Simulation summary

Compound  Symmetry  Case  measured  Functional  Calculated Eg [eV]
manganese iron lead germanide (Mn4Fe2Pb3Ge3)  Pmmm, no. 47  1 + 1 superlattice  -  r²SCAN  0.00
lanthanum nickel platinum germanide (La2NiPtGe4)  C2/m, no. 12  2 + 2 superlattice  -  HSE06  0.00
Sc3InSe6  R3  -  -  PBEsol  0.77
TiO2-II  -  -  TiO2 (Pbcn): band gap = 3.18 eV (powder, nanostructure, valence-loss EELS and UV-VIS diffuse reflectance)  LDA  2.55
Ta2Ti2WRu3  P4mm  2 + 2 superlattice  -  BLYP+SOC  0.00
Sn3Pb3SeSTe4  Pm, no. 6  1 + 1 superlattice  -  HSEsol  0.30
ordered Fe2In0.5Ga0.5  P-3m1, no. 164  2 + 2 superlattice  -  HSE06  0.00
intermetallic Fe3Pt4Ni  I4/mmm, no. 139  -  -  HSE06  0.00